tetragonal Na2PdH4 (No. 139) / PET-OMat-S (machine-learned potential) / V/N 13.1 Å3/atom
wurtzite GaN, under biaxial strain of -0.5% in the (0001) plane / GFN1-xTB (tight binding) / V/N 12.9 Å3/atom; vs lab value: unstrained GaN (P63mc): volume = 11.52 Å³/atom (diffraction)
rhombohedral Pb5C4Ge (No. 160), under an applied pressure of 5 GPa / PBEsol / V/N 19.5 Å3/atom
orthorhombic HfPdSi (No. 62) / CHGNet 0.3.0 (machine-learned potential) / V/N 16.3 Å3/atom; vs lab value: volume = 16.05 Å³/atom (diffraction)